Ba2CaTi3O9 in P-3m1, #164 by rigid-ion Morse (force field) (remark: without LO-TO splitting) -> maximum zone-center phonon frequency (no LO-TO splitting) 791 1/cm
MnAlF5 in Immm, #71 by DFT-LDA -> magnetization M 0.7 μB/atom
α-SnO, -1.6% isotropic strain within the (001) plane by revPBE+D3(BJ) (remark: without LO-TO splitting) -> maximum zone-center phonon frequency (no LO-TO splitting) 544 1/cm
Re2RuPtSi2 in Pmn2_1, #31, +1.6% isotropic strain within the (010) plane by DFT (PBEsol) -> near-Fermi-level density of states (DOS, window half-width ≈ 0.4 eV) 0.604 states/eV per atom
TaCr2 in P63/mmc, at 10 GPa by DFT (PBEsol) -> volume change -3.498 %
Mg2Zn3O5 in I-4m2, #119, +0.75% uniaxial deformation along [001] by DFT (PBEsol) -> E(ε) − E(0) 0.139 meV atom⁻¹, uniaxial stress (+ tensile, − compressive) 0.407 GPa
Ta2MoRu3Si3 in Amm2, #38, constrained to the Zr2MoRu3Si3 lattice by rev-vdW-DF2 -> theoretical E_gap 0.0 eV
w-BN by LDA (VWN) (remark: doubtful: it includes the strain energy of another functional's geometry) -> energy relative to the P63/mmc phase -45.70 meV atom⁻¹
Hf4ZrN5 in Immm, #71, +1.5% isotropic strain within the (001) plane by MS2 -> near-Fermi-level density of states (DOS, window half-width ≈ 0.2 eV) 0.292 states/eV per atom
Al4Se3S in P3m1, #156 by PBE+D3 -> minimum optical phonon frequency ω_min at the Γ point (imaginary modes negative) 21.57 1/cm
NiAl7 in I4/mmm, #139, +1.2% isotropic strain within the (001) plane by MEAM (force field) -> volume 15 A^3/atom
WMo3Te8 in Pmm2, +2% biaxial strain in the (010) plane by rVV10 -> volume 27 A^3/atom
MoReSe4 in P-6m2, #187 by PET-OMat-S (machine-learned potential) (remark: doubtful: it includes the strain energy of another functional's geometry) -> E_f -0.4 eV per atom
zinc-blende HgSe, +0.75% isotropic strain within the (001) plane by Stillinger-Weber (force field) (remark: without LO-TO splitting) -> maximum zone-center phonon frequency (no LO-TO splitting) 216 1/cm [experiment: unstrained HgSe (F-43m): highest zone-centre phonon = 132 cm⁻¹ (far-infrared reflectivity)]
In2GaP3 in P3m1, #156 by r2SCAN meta-GGA -> bulk modulus 73 GPa
rutile TiO2, +0.75% isotropic strain within the (001) plane by DFT (PBE) (remark: doubtful) -> electron effective mass m* 0.84 m₀ [experiment: unstrained TiO2 (anatase, I41/amd): electron mass = 1 m_e (single crystal)]
InVO4 in Cmmm, #65, constrained to the FeVO4 lattice by DFT (PBEsol) -> mean nearest-neighbour (NN) spacing 1.796 Å, mean distance between the indium site and the 6 closest atoms 1.974 Å
Li2NCl in P-6m2 by DFT-LDA -> near-Fermi-level density of states (DOS, window half-width ≈ 0.2 eV) 0.149 states/eV per atom
SnGe2O6 in C2, #5, ordered, space group C2, 33% unlike pairs by HSE06 hybrid DFT (remark: doubtful: it includes the strain energy of another functional's geometry) -> ΔE relative to the C2 ordered structure (67% unlike pairs) 10.63 meV atom⁻¹
W3MoO12 in P4mm, #99 by PET-OMat-S (machine-learned potential) -> volume 14 A^3/atom
rock-salt YBi by DFT (PBE) -> near-Fermi-level density of states (DOS, window half-width ≈ 0.2 eV) 0.150 states/eV per atom, mean magnitude of the group velocity on the Fermi surface 7.116 10⁵ m/s, modulus of rigidity (Hill average) 30.80 GPa, VRH-averaged elastic modulus E 78.05 GPa, single-crystal elastic constant C11 132.4 GPa, single-crystal elastic constant C12 17.60 GPa
wurtzite SiGe in P63mc, -2.4% biaxial strain in the (0001) plane by DFT (PBE) -> minimum optical phonon frequency ω_min at the Γ point (imaginary modes negative) 69.99 1/cm
Al5P4As in Cm, #8 by PET-OMAD-S (machine-learned potential) -> modulus of rigidity (Hill average) 41.22 GPa, VRH-averaged elastic modulus E 105.4 GPa, Voigt-Reuss-Hill Poisson ratio ν_VRH 0.279, Vickers hardness (empirical model) 6.224 GPa, isotropic aggregate VP 7.122 km s⁻¹, S-wave velocity of the polycrystalline material 3.944 km s⁻¹
Ga3PAsSb in Imm2, #44 by r2SCAN+rVV10 -> electron effective mass m* 0.07 m₀
EuFe2As2 in I4/mmm, #139 by r2SCAN meta-GGA -> magnetization M 2.3 μB/atom [experiment: EuFe2As2 (Fmmm): saturation moment per atom = 1.4 μB (in a saturating field, along c, 2 K, SQUID magnetometry)]
InGa2Sb2As in Imm2 by PET-MAD-S 1.6 (machine-learned potential) -> volume 29 A^3/atom
MnFe2Pt3Ni6 in Pmm2, #25 by r2SCAN meta-GGA -> magnetization M 1.3 μB/atom
TiMoS2Se2 in P3m1, #156 by HSEsol -> theoretical E_gap 0.0 eV
MgSnAs2 in P3m1, #156 by SevenNet-l3i5 (machine-learned potential) -> minimum optical phonon frequency ω_min at the Γ point (imaginary modes negative) 56.25 1/cm
CdZn2Se3 in P6_3mc, #186 by MACE-MPA-0+D3(BJ) (machine-learned potential) -> volume 25 A^3/atom
WMo2SnTe8, 2D form, uniaxially strained in-plane by +1.5%, normal to a shortest lattice vector by PBE+D3(BJ) -> near-Fermi-level density of states (DOS, window half-width ≈ 0.2 eV) 0.499 states/eV per atom, E(ε) − E(0) 1.445 meV atom⁻¹, uniaxial stress (tension positive) 1.815 N/m
Ga2Al3P3As2 in R3m, #160, +2.25% uniaxial deformation along [0001] by DFT (PBE) -> length of lattice vector a 3.942 Å, cell length c 49.58 Å, theoretical density 3.458 g cm⁻³, mean nearest-neighbour (NN) spacing 2.425 Å, shortest As–X distance (X in the first shell) 2.449 Å, first-shell As bond distance (max.) 2.521 Å